When iron antimonate (I41md) is calculated with r2SCAN, the V/N is 11.0 A^3/atom. When zircon lutetium orthovanadate (+1.5% biaxial strain in the (001) plane) is calculated with HSE06+BSE (remark: doubtful), the binding energy E_b of the lowest-energy direct exciton is 1.158 eV, the energy of the lowest optically active exciton is 4.071 eV and the n_BSE(589 nm) is 2.157. We ran PBEsol on MoCo2Al (Fm-3m) (spins parallel) and found that its calculated band gap E_g is 0.00 eV. When ordered Sn0.75Ge0.25Te (Fmmm) is calculated with HSE06 (remark: doubtful: it includes the strain energy of another functional's geometry), the relative energy vs. P2/c ordering is 2.512 meV atom⁻¹. When AgF2 (Cmce) (+1.5% biaxial strain in the (010) plane) is calculated with HSE06+D3(BJ), the DOS within ~0.2 eV of E_F is 0.370 states/eV per atom, the E_strained − E_unstrained is 2.476 meV atom⁻¹ and the average in-plane stress (σ_xx + σ_yy)/2 (tensile > 0) is 1.874 GPa. We ran PBEsol on Ti6RhCu (I4/mmm) and found that its DOS within ~0.4 eV of E_F is 1.029 states/eV per atom. When Mg2Pb3S3Se2 (Imm2) is calculated with PET-OMat-S (machine-learned potential), the heat of formation is -0.79 eV per atom. We ran PBEsol on YInS2 (R-3m) and found that its V/N is 24.5 A^3/atom. When niobium monoselenide (P-6m2) is calculated with optB86b-vdW (remark: doubtful: it includes the strain energy of another functional's geometry), the heat of formation is -0.61 eV per atom. We ran r2SCAN on GaAl2B2As5 (R3m) and found that its heat of formation is -0.16 eV per atom. When Cs4TaNb3N8 (P-4) is calculated with SevenNet-l3i5 (machine-learned potential), the heat of formation is -0.83 eV per atom. We ran r2SCAN+D3(BJ) on SiCl4 (I-43m) and found that its C11 is 3.72 GPa, its C12 is 4.91 GPa and its C44 is 5.14 GPa. When CrCo5 (Cmmm) is calculated with r2SCAN, the DOS within ~0.2 eV of E_F is 0.926 states/eV per atom, the electron spin polarization in an energy window around E_F is -20.87 % and the highest spin moment of any atom is 1.714 μB. When 1T-niobium disulfide (-0.5% uniaxial strain along [0001]) is calculated with rev-vdW-DF2, the DOS within ~0.2 eV of E_F is 0.575 states/eV per atom, the mean Fermi speed is 4.599 10⁵ m/s, the E_strained − E_unstrained is 0.172 meV atom⁻¹ and the σ (uniaxial, tension positive) is -0.288 GPa. When In2Al3AsP4 (R3m) (+1.6% biaxial strain in the (0001) plane) is calculated with optB86b-vdW, the calculated E_g (direct) is 1.060 eV. We ran PBEsol on Mg4MnCd3S4Te4 (Cm) (+4.5% uniaxial strain along [010]) and found that its highest spin moment of any atom is 4.223 μB, its E_strained − E_unstrained is 6.577 meV atom⁻¹ and its σ (uniaxial, tension positive) is 1.672 GPa. When Mg2Pt2ZnIn (P-4m2) (at 8 GPa) is calculated with HSE06, the calculated band gap E_g is 0.00 eV. When TlSe-type In0.5Ga0.5Te is calculated with MACE-MPA-0 (machine-learned potential), the V/N is 31.4 A^3/atom. When V4AuAlC2 (P-6m2) is calculated with TPSS (remark: doubtful: it includes the strain energy of another functional's geometry), the heat of formation is -0.51 eV per atom. When TiNi2Al (Fm-3m) (-0.8% biaxial strain in the (001) plane) is calculated with MACE-MPA-0 (machine-learned potential), the E_strained − E_unstrained is 0.590 meV atom⁻¹ and the average in-plane stress (σ_xx + σ_yy)/2 (tensile > 0) is -0.904 GPa. When Fe5Ir (Cmmm) (at 2.5 GPa) is calculated with r2SCAN-L, the DOS within ~0.2 eV of E_F is 0.692 states/eV per atom, the electron spin polarization in an energy window around E_F is 26.07 % and the highest spin moment of any atom is 2.626 μB. When ordered Si0.375Ge0.625O2 (P1) is calculated with PBEsol+D3, the direction-averaged hole mass m_h (harmonic mean) is 3.849 mₑ. We ran r2SCAN on Sc2ZnSb4 (P-4m2) (+0.8% biaxial strain in the (001) plane) and found that its out-of-plane strain normal to (001) is -1.103 %. We ran r2SCAN on Ag2HfSe3 (C2/m) (at 1 GPa) and found that its direction-averaged hole mass m_h (harmonic mean) is 0.791 mₑ. When ScMg5 (Cm) (at 1 GPa) is calculated with HSE06, the DOS within ~0.2 eV of E_F is 0.499 states/eV per atom. When Ta5Cr4 (I4/mmm) is calculated with AM05, the DOS within ~0.2 eV of E_F is 0.885 states/eV per atom. We ran PBEsol on Cs2CdPb (Cmcm) and found that its bulk modulus B is 11 GPa. We ran PET-OMat-S (machine-learned potential) on Zr4SiN5 (R-3m) and found that its heat of formation is -1.34 eV per atom. When V2B (I4/mcm) (at 20 GPa) is calculated with OFR2, the V/N is 9.7 A^3/atom. We ran HSE06 on copper scandium oxide (Fdd2) and found that its calculated E_g (direct) is 3.809 eV. Measurements on CuScO2 (3-layer polytype, R-3m) find an optical gap of 3.88 eV (powder, UV-vis absorption spectra). We ran PBEsol on gamma-zirconium monohydride (P42/mmc) and found that its lowest optical phonon frequency at Γ (imaginary shown as negative) is 144.4 cm⁻¹. We ran r2SCAN on ordered Ta0.75Nb0.25Mo (P4/mmm) and found that its V/N is 16.7 A^3/atom.